Co2Ni2GeSi [P4mm, #99]
functional: r2SCAN meta-GGA
density ρ: 8.043 g/cc
avg. NN distance rNN: 2.266 Å
cell length a: 3.420 Å
length of lattice vector c: 5.929 Å
mean distance d_avg of the 13 nearest atoms from the Co site: 2.683 Å

strontium pyroniobate (Sr2Nb2O7) [C2/m, #12], on the lattice of Ca2Nb2O7
functional: HSE06 hybrid DFT
calculated lowest direct bandgap: 5.809 eV
measured: unstrained Sr2Nb2O7 (layered perovskite, Cmc21): band gap 4.0 eV

Ru2Rh [P-6m2]
functional: vdW-DF3-opt1
electronic density of states near the Fermi level (within about 0.2 eV): 0.951 states/eV per atom

Ta4Mo [C2/m, #12]
functional: r2SCAN meta-GGA
electron-phonon coupling strength λ: 0.694
mean free path le of conduction electrons at room temperature: 4.212 nm

tungsten trifluoride (WF3) [C2/m, #12], +0.8% biaxial strain in the (001) plane
functional: rVV10
remark: without LO-TO splitting
top zone-centre optical mode: 561 1/cm

Ag2CoSnS4 [I-42m, #121], -0.8% biaxial strain in the (100) plane
functional: SevenNet-l3i5 (machine-learned potential)
V/N: 22.9 Å³/atom

AlZn3 [R-3m, #166]
functional: r2SCAN meta-GGA
remark: without LO-TO splitting
top zone-centre optical mode: 263 1/cm

ZrSiN2O [Cc, #9]
functional: r2SCAN meta-GGA
remark: without LO-TO splitting
top zone-centre optical mode: 1032 1/cm

Na3In3SeS5 [P31m, #157]
functional: r2SCAN meta-GGA
heat of formation: -1.08 eV per atom

V6CN5 [Amm2, #38]
functional: DFT (PBEsol)
softest optical mode frequency at q = 0 (negative if unstable): 225.4 1/cm
electron-phonon coupling strength λ: 0.168
mean free path le of conduction electrons at room temperature: 15.43 nm

NaAgGe2H6 [Pm, #6]
functional: r2SCAN meta-GGA
calculated lowest direct bandgap: 2.363 eV

ordered In0.125Ga0.875P [R3m, #160]
functional: r2SCAN meta-GGA
remark: without LO-TO splitting
top zone-centre optical mode: 393 1/cm

VRuIrGa [F-43m, #216]
functional: TM
V/N: 13.5 Å³/atom

VCo2Zn [P4/mmm, #123]
functional: HSE06 hybrid DFT
remark: without LO-TO splitting
top zone-centre optical mode: 284 1/cm

ordered In0.2Ga0.8P [R3m, #160]
functional: GFN1-xTB (tight binding)
remark: without LO-TO splitting
top zone-centre optical mode: 368 1/cm

ZnH2CdO2Cl2 [P3m1, #156]
functional: r2SCAN+D4
remark: without LO-TO splitting
top zone-centre optical mode: 3733 1/cm

InAlBAs3 [Cm, #8]
functional: PET-MAD-S 1.6 (machine-learned potential)
V/N: 21.0 Å³/atom

SrHOI [P6_3mc, #186]
functional: r2SCAN meta-GGA
V/N: 22.8 Å³/atom

AlB3N4 [P-43m], +1.5% uniaxial strain along [111]
functional: DFT (PBEsol)
remark: without LO-TO splitting
top zone-centre optical mode: 1010 1/cm

AgSc3As2Se2 [P-4m2, #115]
functional: r2SCAN meta-GGA
density ρ: 4.098 g/cc
avg. NN distance rNN: 2.609 Å
cell length a: 4.317 Å
length of lattice vector c: 11.97 Å
mean distance d_avg of the 4 nearest atoms from the Sc site: 2.617 Å

B27-titanium monoboride
functional: DFT (PBEsol)
remark: without LO-TO splitting
top zone-centre optical mode: 787 1/cm

ordered Mg0.6Zn0.4O [I4/mmm, #139]
functional: HSE12
calculated lowest direct bandgap: 5.369 eV

Pd3PtTe4 [C2/m, #12]
functional: DFT (PBEsol)
V/N: 21.1 Å³/atom

Cu4AlGaS6 [Cm, #8]
functional: HISS
calculated band-gap energy: 0.00 eV

baddeleyite-type hafnia, at 2 GPa
functional: vdW-DF2
calculated lowest direct bandgap: 4.098 eV
measured: HfO2 (monoclinic, P21/c) at ambient pressure: smallest direct gap 5.61 eV (powder, 300 K, diffuse reflectance)

bismuth selenochloride (BiSeCl) [P6_3mc, #186], on the lattice of BiSeBr
functional: HSE06+D3
calculated lowest direct bandgap: 2.186 eV

TaSnS2Se2 [P3m1]
functional: r2SCAN+rVV10
heat of formation: -0.61 eV per atom

Fe2PtPd [P4/mmm, #123], +0.8% biaxial strain in the (001) plane
functional: r2SCAN meta-GGA
V/N: 13.9 Å³/atom

VMoN [Imma, #74], on the lattice of TiMoN
functional: r2SCAN+SOC
electronic density of states near the Fermi level (within about 0.2 eV): 0.545 states/eV per atom

AlGaTe3 [Cc], +2% biaxial strain in the (100) plane
functional: DFT (PBEsol)
calculated lowest direct bandgap: 0.551 eV

TlHfS2Cl [P2_1/m, #11]
functional: PET-OMat-S (machine-learned potential)
V/N: 27.3 Å³/atom

BeCd4Se5 [I-4, #82], at 2 GPa
functional: HSE06 hybrid DFT
calculated band-gap energy: 2.03 eV